Computed values

PBEsol predicts that ordered CdSe0.6Te0.4 (Imm2) has a volume of 30 Å³ per atom.
r2SCAN predicts that SrCoO6Br (P312) has a volume of 12 Å³ per atom.
r2SCAN+D3(BJ) predicts that SnPtS4 (P-3m1) (2 GPa) has a volume of 20 Å³ per atom.
PBEsol gives Sc3GaO (Pm-3m) a volume of 16 Å³ per atom.
PET-OMat-S+D3(BJ) (machine-learned potential) gives 1T-hafnium(IV) selenide (P-3m1) (+0.5% [0001] uniaxial strain) a volume of 24 Å³ per atom.
vdW-DF-C09 gives Zr3WN4 (Pmm2) a volume of 11 Å³ per atom.
N12 gives PtIn2 (I4/mcm) a volume of 20 Å³ per atom. In the lab, PtIn2 (Fm-3m) shows a volume of 21.37 Å³/atom (diffraction).
HSE06 predicts that BaSrPb2O6 (Imm2) has a volume of 15 Å³ per atom.
PBEsol gives Ba2CaF6 (Immm) a volume of 17 Å³ per atom.
rigid-ion Morse (force field) gives BaSrZr2O6 (P-6m2) a volume of 15 Å³ per atom.
MACE-MPA-0 (machine-learned potential) predicts that Rh3Pd3Zn3InGa2 (Cmm2) (4 GPa) has a volume of 14 Å³ per atom.
PET-OMat-S (machine-learned potential) gives NaLiNb2O6 (R3) a volume of 13 Å³ per atom.